First-principles data

Sn$_{2}$GeSi$_{7}$ (Imm2, #44), V$_{Si}^{0}$ (site 3 of 7), supercell of 30 atoms by DFT-r2SCAN -> mean outward relaxation of the nearest neighbours around the defect -0.288 angstrom, maximum change in position of a host atom 0.420 angstrom
(10$\bar{1}$0)-oriented Cs$_{5}$RbCl$_{6}$ surface (P$\bar{3}$m1, #164), 12.6 Å thick film by HSE06@PBE -> electron affinity 1.92 eV
CdZnSSe (P3m1, #156), V$_{Cd}^{0}$ (site 1 of 3), supercell of 36 atoms by DFT-PBE -> mean outward relaxation of the nearest neighbours around the defect -0.276 angstrom, maximum change in position of a host atom 0.336 angstrom
FeCoNi (P3m1, #156) by PW91 -> net magnetic moment μ 1.66 μ_B/atom [observed: Fe0.333Co0.333Ni0.333 (alloy, Fm-3m): saturation moment per atom = 1.702 μB (5 K, SQUID magnetometry)]
hcp Cd (P63/mmc), (0001) surface, 13.2 Å film by PW91 -> density of states within about 0.2 eV of the Fermi energy 0.225 states/eV per atom
ordered In₀.₁₂₅Ga₀.₁₂₅Al₀.₇₅P₀.₇₅As₀.₂₅ (Cm, monoclinic) by DFT-PBEsol (remark: doubtful) -> electron effective mass 0.33 mₑ
MgTiN$_{2}$ (Pnma, #62), vanadium incorporated on the titanium sublattice, doped with 25% vanadium by DFT-r2SCAN -> total magnetization of the cell 1 Bohr magnetons, largest local spin magnetic moment μ$_{spin}$ 0.792 Bohr magnetons
TiSnS4 (Imma), (110) surface, 12.5 Å film by DFT-PBE -> calculated energy band gap 0.47 eV
Mo$_{3}$Se$_{5}$S (Cm, #8) by DFT (LDA) -> direction-averaged hole mass m$_{h}$ (harmonic mean) 0.823 mₑ
antifluorite K$_{2}$O, V$_{O}^{0}$, supercell of 48 atoms by DFT-r2SCAN -> calculated max. energy gap near E$_{F}$ 1.488 eV, calculated HOMO-LUMO gap 0.993 eV
K (Im-3m), (111) surface, 12.2 Å film by DFT-PBE -> density of states within about 0.2 eV of the Fermi energy 0.768 states/eV per atom
GaAlSb2 (P-4m2) by PET-OMat-S (machine-learned potential) -> G$_{H}$ 29.55 GPa, isotropic Young's modulus in the Voigt–Reuss–Hill (VRH) scheme 73.59 GPa, c$_{11}$ 92.33 GPa, c$_{12}$ 17.96 GPa, c$_{13}$ 34.25 GPa, c$_{33}$ 75.39 GPa
CdHgSSe (R3m, #160) by DFT-PBE -> volume per atom 28.4 Å^3/atom
Pb$_{4}$SSe$_{3}$ (P4/mmm, #123), Se$_{S}^{0}$, 32-atom cell, chemical potentials of the pure elements by DFT-PBE (remark: doubtful: it includes the strain energy of another functional's geometry) -> formation energy E$_{f}$ -0.06 eV
InAl$_{5}$N$_{6}$ (R3, #146), V$_{Al}^{0}$ (site 2 of 3), supercell of 24 atoms by DFT-r2SCAN -> mean outward relaxation of the nearest neighbours around the defect 0.211 angstrom, maximum change in position of a host atom 0.219 angstrom
SnSSe (P3m1, #156), two-dimensional crystal, 5 layers thick by PBE+D3(BJ) -> direction-averaged hole mass m$_{h}$ (harmonic mean) 0.437 mₑ
BaCl2 (P-62m), (10-10) surface, 6.9 Å film by PBE0@PBE -> ionization potential 8.94 eV
rock-salt LiCl (Fm-3m), (110) surface, 7.2 Å film by PBE+D3(BJ) -> electron affinity 1.65 eV
(1 1 0)-oriented Fe$_{5}$Co$_{4}$Ni surface (P4/mmm, #123), 4.0 Å thick film by DFT-PBEsol -> electron work function 4.88 eV
(0 1 0)-oriented Zr$_{3}$TiN$_{2}$ surface (Amm2, #38), 3.8 Å thick film by DFT-PBE -> density of states within about 0.2 eV of the Fermi energy 0.915 states/eV per atom
La$_{2}$MgIn$_{9}$ (P$\bar{3}$m1, #164), Mg$_{In}^{0}$ (next to 8 In, 3 La and 1 Mg), supercell of 36 atoms by DFT-r2SCAN -> density of states within about 0.4 eV of the Fermi energy 0.466 states/eV per atom
Ta$_{2}$NbC$_{3}$ (C2/m, #12) by DFT-PBE (remark: doubtful: it includes the strain energy of another functional's geometry) -> formation energy -0.67 eV atom⁻¹
rhombohedral Sb (R-3m), (0001) surface, 14.7 Å film by PET-MAD-S 1.6 (machine-learned potential) -> γ$_{surf}$ 0.19 J/m²
Zn$_{3}$Ga$_{2}$O$_{6}$ (Cm, #8) by DFT (LDA) -> calculated energy band gap 0.99 eV